Simulation summary

At the PET-OMAD-S (machine-learned potential) level, rhombohedral Al2O3 in #160 (-1% biaxial strain in the (0001) plane) shows a volume per atom of 9.0 Å³ per atom. As measured, unstrained Al2O3 (R-3c) has a volume of 8.50 Å³/atom (diffraction).
According to GGA-PBE, Fe5Au4Ag in Imma has an a-axis lattice constant of 3.928 angstrom, a lattice parameter b of 3.944 angstrom and a c lattice constant of 39.05 angstrom.